DFT results

With PBE+U, we obtain for Na2MnP2O7 (sodium manganese pyrophosphate) (Imma, orthorhombic) a net magnetic moment of 0.00 μB/atom.

With DFT-PBE, we obtain for a sheet of HfZrS2Se2 an electron affinity of 5.17 eV.

Calculations on ordered Sn0.75Ge0.25O2 (P2, monoclinic) (uniaxial [010] strain of +2%) with rSCAN yield a volume of 11.2 Å³/atom.

With PET-OMat-S (machine-learned potential), we obtain for ordered CdS0.5Se0.5 (R3m, rhombohedral) a volume of 28.0 Å³/atom.

With SevenNet-0 (machine-learned potential), we obtain for AlO3Y (P3m1, trigonal) an elastic constant C44 of 30.30 GPa, a Poisson's ratio (Hill average) of 0.258, a longitudinal speed of sound in a polycrystal of 4.990 km/s, a transverse speed of sound in a polycrystal of 2.850 km/s and an elastic Debye temperature of 402.6 K. When AlO3Y (Pnma) is measured, the longitudinal speed of sound is 8.127 km/s (isotropic value from measured K). When AlO3Y (perovskite structure, Pnma) is measured, the transverse speed of sound is 4.57 km/s (polycrystal).

With PET-OMAD-S (machine-learned potential), we obtain for BaO6PbZr2 (P4/mmm, tetragonal) a volume of 14.4 Å³/atom.

With DFT (LDA), we obtain for Ir (Fd-3m) a volume of 15.0 Å³/atom. When Ir (Fm-3m) is measured, the volume is 14.15 Å³/atom (diffraction).

Calculations on Co3FeMnPd3 (P4mm, tetragonal) (+1.6% equibiaxial strain in (001), other strain components zero) with RPBE yield a density of states within about 0.2 eV of the Fermi level of 0.942 states/eV per atom, a spin polarisation near the Fermi level of -65.94 % and a largest spin moment on one atom of 3.800 μB.

Calculations on AsNaTi (P4/nmm, tetragonal) (at the lattice parameters of NaMnAs) with revPBE yield a density of states within about 0.2 eV of the Fermi level of 0.898 states/eV per atom.

Calculations on ZnGeN2 (zinc germanium nitride) (P3m1, trigonal) (under biaxial strain of +0.75% in the (0001) plane) with PBE+D3(BJ) yield a volume of 12.0 Å³/atom. When unstrained ZnGeN2 (Pna21) is measured, the volume is 11.40 Å³/atom (diffraction).

Calculations on HfLa2O6Pb (R-3, rhombohedral) with SevenNet-0 (machine-learned potential) yield an elastic constant C44 of 31.01 GPa, a Poisson's ratio (Hill average) of 0.304, a longitudinal speed of sound in a polycrystal of 4.177 km/s, a transverse speed of sound in a polycrystal of 2.218 km/s and an elastic Debye temperature of 289.8 K.

Calculations on ordered Sc0.5Al0.25In0.25N (Imma, orthorhombic) (Imma ordering, 62% unlike pairs) with rev-vdW-DF2 (remark: doubtful) yield a hole mass (harmonic mean over directions) of 0.525 m_e.

With MACE-MPA-0 (machine-learned potential), we obtain for As2B3Sb (P3m1, trigonal) a volume of 15.4 Å³/atom.

Calculations on Tl8C4Te2SeS (R3m) with DFT-PBEsol yield a lattice constant a of 4.021 Å, a lattice constant c of 85.59 Å, a density of 8.517 g/cm³, a mean distance to the nearest neighbour of 2.402 Å, a shortest distance from S to its first shell of neighbours of 2.651 Å and a longest distance from S to its first shell of neighbours of 2.801 Å.

Calculations on RuSi2 (Fm-3m, cubic) with DFT (LDA) yield a volume of 14.8 Å³/atom.

Calculations on PbZrO3 (lead zirconate) (P4mm, tetragonal) (under biaxial strain of +2.4% in the (100) plane) with DFT-PBEsol (remark: doubtful) yield a hole mass (harmonic mean over directions) of 0.557 m_e.

With PBE0@PBE, we obtain for Re3S4Cl (P-1) (+3% biaxial strain in the (001) plane, other dimensions held) a computed band gap of 2.81 eV.

Calculations on 2H-tin disulfide (P-3m1, trigonal) with HSEsol yield a computed smallest direct gap of 2.605 eV. In experiments on it, the smallest direct gap is 2.88 eV (CdI2 type (C6), direct transition, optical absorption).

With DFT-PBEsol, we obtain for AuO2Sc (P6_3/mmc, hexagonal) (under biaxial strain of +3% in the (0001) plane) a lattice constant a of 3.309 Å, a lattice constant c of 11.91 Å, a density of 8.055 g/cm³, a longest distance from O to its first shell of neighbours of 2.134 Å and a strain normal to the (0001) plane of -1.812 %.

Calculations on brookite titanium dioxide (uniaxial [010] strain of -1.5%) with revPBE yield a computed band gap of 2.37 eV. Measurements on unstrained TiO2 (brookite, Pbca) find a band gap of 3.2 eV.

Calculations on ordered Zr0.25Ti0.75Si (Pm, monoclinic) (uniaxial [010] strain of -2%) with DFT-PBE yield a density of states within about 0.2 eV of the Fermi level of 0.325 states/eV per atom, an energy relative to the unstrained cell of 4.299 meV/atom and a uniaxial stress, positive in tension of -4.020 GPa.

With revPBE, we obtain for zinc-blende cadmium telluride (F-43m, cubic) (uniaxial [110] strain of -2.4%) a mean electron effective mass of 0.07 m_e. In experiments on unstrained CdTe (F-43m), the electron mass is 0.096 m_e (298 K, density-of-states).

Calculations on TaHfC2 (R-3m) with DFT-PBEsol yield a density of 13.76 g/cm³, a mean distance to the nearest neighbour of 2.247 Å, a lattice constant a of 3.194 Å, a lattice constant c of 15.71 Å and a mean distance from the Hf site to its 6 nearest neighbours of 2.291 Å. Measurements on Ta0.5Hf0.5C (alloy, rock salt, Fm-3m) find a density of 13.6 g/cm³ (X-ray diffraction).

With HSE06@PBE, we obtain for YGe2SbTe5 (P3m1) (+0.8% uniaxial strain along [0001]) a computed band gap of 0.78 eV.